Formula  Space group  System  Theory  Remark  Volume [Å³/atom]  observed
ordered Cd<sub>0.2</sub>Zn<sub>0.8</sub>Se<sub>0.8</sub>Te<sub>0.2</sub>  R3m  biaxially strained by +2% in the (0001) plane  PET-OMat-S (machine-learned potential)  -  27  -
K3AsS4  I-43m  -  DFT-LDA  -  25  -
cubic PbVO<sub>3</sub>  Pm-3m  -  AM05+U  -  12  PbVO3 (P4mm): volume = 13.45 Å³/atom (90 K, diffraction)
WSSe  P-6m2  P-6m2-ordered, unlike-pair fraction 7%  GFN1-xTB (tight binding)  doubtful: it relaxed to a cell whose proportions differ from the given one's by over 8%  18  -
Ti<sub>2</sub>ZrSe<sub>2</sub>Te<sub>4</sub>  P3m1  biaxially strained by -0.8% in the (0001) plane  rVV10  -  28  -
K<sub>2</sub>SeCl<sub>2</sub>Br<sub>4</sub>  I4/m  -  hybrid DFT (HSE06)  -  32  -
Ni<sub>8</sub>As<sub>2</sub>P  C2/m  biaxially strained by -0.8% in the (001) plane  DFT (r2SCAN)  -  11  -
ordered Ta<sub>0.5</sub>Nb<sub>0.5</sub>C  Cm  -  DFT (PBEsol)  -  11  -
copper palladium iron fluoride (CuPdFeF6)  P4_2nm  -  PBE+U  -  13  -
Zr<sub>3</sub>NbAl<sub>2</sub>C<sub>2</sub>  P3m1  -  DFT (PBEsol)  -  16  -
ordered CsSrP<sub>0.5</sub>As<sub>0.5</sub>  P4mm  biaxially strained by -0.75% in the (001) plane  DFT (r2SCAN)  -  40  -
AlTa2Nb4  C2/m  -  DFT (r2SCAN)  -  18  -
Zn<sub>2</sub>GeAs<sub>3</sub>  Cm  -  DFT (r2SCAN)  -  22  -
ZrFePb<sub>2</sub>O<sub>6</sub>  Fm-3m  -  SevenNet-0 (machine-learned potential)  -  13  -
ordered Zr<sub>0.2</sub>Ti<sub>0.8</sub>Se<sub>2</sub>  P-3m1  -  rVV10  -  23  -
TiNbMo6  P4/mmm  -  DFT (r2SCAN)  -  16  -
Co<sub>3</sub>PtCu<sub>4</sub>  P2/m  biaxially strained by +1.6% in the (001) plane  EAM (force field)  -  12  -
magnesium metastannate  Cmcm  -  DFT (r2SCAN)  -  11  -
V<sub>3</sub>W<sub>5</sub>  Im-3m  uniaxially strained by +2.4% along [111]  DFT (r2SCAN)  -  15  -
C<sub>5</sub>H<sub>5</sub>NO  P4<sub>1</sub>2<sub>1</sub>2  under 6 GPa pressure  rVV10  -  7  C5H5NO (P41212) at ambient pressure: volume = 8.40 Å³/atom (295 K, diffraction)
VCr<sub>7</sub>  I4/mmm  under 2 GPa pressure  DFT (r2SCAN)  -  11  -
cubic perovskite BaMoO3  Pm-3m  -  rMS-RPBEl  -  13  -
Hf<sub>3</sub>PdCu<sub>2</sub>Zn<sub>3</sub>  P-62m  -  DFT (PBEsol)  -  16  -
Cu<sub>3</sub>Pd<sub>3</sub>In<sub>2</sub>SnSb  Pm  biaxially strained by +1% in the (001) plane  DFT (PBEsol)  -  18  -
AgH<sub>4</sub>C<sub>2</sub>N<sub>3</sub>Te<sub>2</sub>  P2<sub>1</sub>/c  -  r2SCAN+D3(BJ)  -  16  -
NaSrTiBiO<sub>6</sub>  F-43m  -  DFT (r2SCAN)  -  13  -
LuTaSe<sub>4</sub>  P2/c  under 2 GPa pressure  hybrid DFT (HSE06)  -  24  -
KZnAs  P6<sub>3</sub>/mmc  -  DFT (PBEsol)  -  26  volume = 26.43 Å³/atom (diffraction)
Au<sub>2</sub>Cu  Cmmm  -  PET-MAD-S 1.6 (machine-learned potential)  -  16  -
kotulskite (palladium monotelluride)  P6<sub>3</sub>/mmc  -  HSEsol  -  21  volume = 21.17 Å³/atom (diffraction)
Cu<sub>3</sub>NbSe<sub>3</sub>Te  R3m  -  PET-OMat-S+D3(BJ) (machine-learned potential)  -  22  -
Mg<sub>4</sub>CdBeS<sub>6</sub>  P2/m  -  DFT (PBEsol)  -  17  -